{"formula": "calcium sulfide Ca4S3", "sg": "R-3m, no. 166", "case": "(11-20) surface, 9.9 Å thin film", "xc": "PBEsol", "surface formation energy [J/m2]": 0.88}
{"formula": "ScNi2Sb", "sg": "Fm-3m", "case": "(110) surface, 6.5 Å film", "xc": "PBEsol", "surface formation energy [J/m2]": 1.28}
{"formula": "ordered Sr0.5Ca1.5Ge", "sg": "Pmc21, no. 26", "xc": "HSE12s", "CBM effective mass [m_e]": 0.23}
{"formula": "Al3AgAs2Te2", "sg": "P-4m2, no. 115", "case": "point defect S_Te, 1 in every 8 substituted", "xc": "r²SCAN", "lattice constant a [Å]": 4.108, "lattice parameter c [Å]": 12.31, "average distance from the impurity site to the 4 nearest atoms [Å]": 2.440, "change in cell volume per atom [%]": -2.348}
{"formula": "silver gold copper fluoride AgAuCu2F12", "sg": "C2, no. 5", "xc": "LDA", "remark": "doubtful: it includes the strain energy of another functional's geometry", "heat of formation [eV/atom]": -1.48}
{"formula": "In3N2P", "sg": "P1", "case": "O substituting for N (site 3 of 4), 1 in 8", "xc": "PBEsol", "substitution energy E_sub [eV]": -2.37}
{"formula": "intermetallic Nb2CrFe3", "sg": "P63/mmc, no. 194", "case": "(10-10) surface, 8.3 Å thin film", "xc": "r²SCAN", "remark": "doubtful", "surface formation energy [J/m2]": 2.66}
{"formula": "SrCaZr2N4", "sg": "Imma", "xc": "r²SCAN", "crystal density [g/cm^3]": 5.450, "average nearest-neighbor distance [Å]": 2.329, "lattice constant a [Å]": 6.762, "b lattice parameter [Å]": 9.614, "lattice parameter c [Å]": 6.863, "mean Ca–neighbor distance (6 nearest neighbors) [Å]": 2.540}
{"formula": "intermetallic Ta5Ru", "sg": "P4/mmm, no. 123", "case": "(110) surface, 6.8 Å thin film", "xc": "PBEsol", "surface formation energy [J/m2]": 2.86}
{"formula": "intermetallic Y5Ni2Sn", "sg": "Fmmm, no. 69", "case": "neutral point defect V_Y (14-fold site), 32-atom supercell, elemental reference states", "xc": "HSE06", "remark": "doubtful: it includes the strain energy of another functional's geometry", "E_f [eV]": 1.14}
{"formula": "ScPtIn2", "sg": "Cmcm", "xc": "PBEsol", "heat of formation [eV/atom]": -0.68}
{"formula": "BaAlAsPO8", "sg": "P3m1", "xc": "MACE-MPA-0 (machine-learned potential)", "heat of formation [eV/atom]": -2.36}
{"formula": "Hf4BN3", "sg": "Pm-3m, no. 221", "case": "neutral point defect V_N, 32 atoms per supercell", "xc": "SG4", "density of states N(E) averaged over approximately E_F ± 0.4 eV [states/eV per atom]": 0.269}
{"formula": "strontium silver fluoride SrAg6F8", "sg": "R-3, no. 148", "case": "point defect H_F (7-fold site), 1 in every 16 substituted", "xc": "HSE06", "computed largest energy gap near the Fermi level [eV]": 2.789, "computed HOMO-LUMO energy gap ΔE_HL [eV]": 2.789}
{"formula": "GaIn2TeSe2", "case": "neutral point defect V_Ga (next to 1 In and 3 Te) in a sheet, 36 atoms per supercell", "xc": "r²SCAN+rVV10", "net spin magnetic moment per cell [Bohr magnetons]": 1, "maximum spin magnetic moment on a single atom [Bohr magnetons]": 0.289}
{"formula": "bcc Fe", "sg": "Im-3m", "case": "(110) surface, 5.9 Å film", "xc": "PBEsol+SOC", "surface formation energy [J/m2]": 2.93, "measured": "Fe (Im-3m): mean surface energy 2.1 J/m² (generally measured just below the melting point)"}
{"formula": "SrMo31", "sg": "Fm-3m", "xc": "PBEsol", "density of states N(E) averaged over approximately E_F ± 0.4 eV [states/eV per atom]": 0.622}
{"formula": "BaPd2SnSb", "sg": "P21/m", "case": "(010) surface, 9.3 Å film", "xc": "r²SCAN+SOC", "remark": "doubtful: it includes the strain energy of another functional's geometry", "surface formation energy [J/m2]": 0.77}
{"formula": "thortveitite-type Sc2Ge2O7", "case": "point defect Be_Ge, 1 in every 6 substituted", "xc": "r²SCAN", "substitution energy E_sub [eV]": 2.75}
{"formula": "magnesium cadmium mercury selenide Mg4CdHgSe6", "sg": "P1, no. 1", "xc": "r²SCAN", "CBM effective mass [m_e]": 0.19}
{"formula": "AlInPAs", "sg": "Cm, no. 8", "case": "(010) surface, 8.2 Å thin film", "xc": "sX-LDA", "computed direct gap E_g,dir [eV]": 1.930}
{"formula": "Ti3Sn", "sg": "Cmcm", "xc": "vdW-DF3-opt2", "density of states N(E) averaged over approximately E_F ± 0.2 eV [states/eV per atom]": 0.974}
{"formula": "Ru3NiAl4", "sg": "Pmmm", "case": "Pd substituting for Ni, 1 in 4", "xc": "r²SCAN+SOC", "density of states N(E) averaged over approximately E_F ± 0.4 eV [states/eV per atom]": 0.505}
{"formula": "In2Si2O7", "sg": "C2/m, no. 12", "xc": "MACE-MPA-0 (machine-learned potential)", "compression modulus [GPa]": 143}
{"formula": "Ca6S2OCl6", "sg": "P-31m, no. 162", "xc": "HISS", "CBM effective mass [m_e]": 0.73}
{"formula": "MoHfS2TeSe", "sg": "Imm2, no. 44", "xc": "r²SCAN", "mean atomic volume [Å³/atom]": 23.4}
{"formula": "Al6In2AsSb7", "sg": "P3m1, no. 156", "case": "point defect Pb_In (next to 3 As and 1 Sb), 1 in every 6 substituted", "xc": "HSE06", "remark": "doubtful: it includes the strain energy of another functional's geometry", "substitution energy E_sub [eV]": 1.27}
{"formula": "Ag3TeS3", "sg": "P21/m, no. 11", "xc": "PET-OMat-S (machine-learned potential)", "Hill-averaged shear modulus G_H [GPa]": 6.89, "E_Hill [GPa]": 19.15, "Poisson's ratio (Voigt–Reuss–Hill average)": 0.391, "longitudinal sound velocity v_l (polycrystalline) [km s⁻¹]": 2.654, "transverse sound velocity v_t of the polycrystalline aggregate [km s⁻¹]": 1.125, "θ_D from elastic constants [K]": 131.5}
{"formula": "nickel selenide NiSe", "sg": "P63/m, no. 176", "case": "(0001) surface, 7.5 Å thin film", "xc": "r²SCAN", "surface formation energy [J/m2]": 0.39}
{"formula": "intermetallic FeRh2Sn", "sg": "I4/mmm, no. 139", "xc": "PBEsol+SOC", "net spin moment [μB/atom]": 0.95, "measured": "saturation moment per atom 0.925 μB"}
{"formula": "yttrium nickel antimonide YNi2Sb2", "sg": "P4/nmm, no. 129", "xc": "r²SCAN", "heat of formation [eV/atom]": -0.61}
{"formula": "Mo3Rh5", "sg": "Amm2", "case": "W substituting for Mo (site 3 of 3), 1 in 12", "xc": "HSE06", "density of states N(E) averaged over approximately E_F ± 0.4 eV [states/eV per atom]": 0.545}